According to PBE+D3(BJ), InGa2AlO6 (R3) (-2.25% uniaxial strain along [1-100]) has a me* of 0.26 m₀.

According to PBEsol, ordered Ta0.5Nb0.5Co2 (F-43m) has a net magnetic moment μ of 0.18 μB per atom.

According to RPBE, ZrSnSe4 (I-4) (remark: doubtful) has an orientationally averaged effective hole mass (harmonic average) of 0.678 m₀.

According to MACE-MPA-0 (machine-learned potential), Hf3W2Si3 (P6_3/mcm) has a ΔEf of -0.61 eV per atom.

According to PBE, ordered Nb0.5Ta0.5Ge (P4/mmm) has a K0 of 148 GPa.

According to PBE, HfNbN2 (P4/mmm) has an electronic DOS in a window of about ±0.2 eV centered on the Fermi energy of 0.436 states/eV per atom.

According to PBEsol, CeLaFe4 (F-43m) (remark: doubtful) has a volumetric mass density of 9.069 g/cc, an average nearest-neighbor distance ⟨dNN⟩ of 2.672 Å, a unit-cell edge length a of 7.166 Å and a ⟨dNN⟩ (Fe site, 6-fold coordination) of 2.534 Å.

According to SCAN, dicobalt silicide (P6_3/mmc) (at 6 GPa) has an electronic DOS in a window of about ±0.2 eV centered on the Fermi energy of 0.681 states/eV per atom.

At the AM05 level, B2 TiPd (Pm-3m) shows a mean atomic volume of 15.3 Å³/atom. As measured, TiPd (Pm-3m) has a volume of 16.08 Å³/atom (diffraction).

At the r²SCAN+D3(BJ) level, WHfS3Te (P3m1) (at 1.5 GPa) shows a volumetric change of -3.498 %.

According to RPBE, a 2D sheet of SnMoS4 (+2% biaxial strain in its plane) has a theoretical band-gap energy of 0.00 eV.

According to PBEsol, FeCo2Pt (C2/m) has a net magnetic moment μ of 1.64 μB per atom.

At the rVV10 level, ordered Sn0.5Ge0.5S (P4mm) shows a lowest optical-branch frequency at the BZ center (negative for an imaginary mode) of -89.17 cm^-1.

According to PBE+D3(BJ), GaB3N3As (Pmm2) has a ΔEf of -0.15 eV per atom.

At the SCAN level, Ge2SbAsTe5 (P3m1) (remark: doubtful: it includes the strain energy of another functional's geometry) shows a ΔEf of -0.04 eV per atom.

According to PET-OMat-S (machine-learned potential), TiMoN2 (P3m1) (-1% biaxial strain in the (0001) plane) has an elastic strain energy of 3.686 meV/atom and an average in-plane stress (tensile positive) of -6.090 GPa.